Task: estimate the PBE+U result for Na3AgCr2O6 in P6322.
Answer: mean atomic volume 14 Å^3/atom

Task: estimate the PBEsol result for cotunnite-type magnesium hydride.
Answer: mean atomic volume 8 Å^3/atom
Experiment gives MgH2 (P42/mnm) a volume of 10.27 Å³/atom (diffraction).